DFT results

SrRuO3 in Imma | r2SCAN | volume: 12.2 Å³ per atom [measured: SrRuO3 (Pnma): volume 12.08 Å³/atom (diffraction)]
CaZn<sub>4</sub>Ge<sub>3</sub> in P4/mmm, No. 123, neutral Ca vacancy (V<sub>Ca</sub>), 32-site supercell, all Δμ = 0 relative to the elemental phases | HSE06 (remark: doubtful: it includes the strain energy of another functional's geometry) | formation energy: 2.08 eV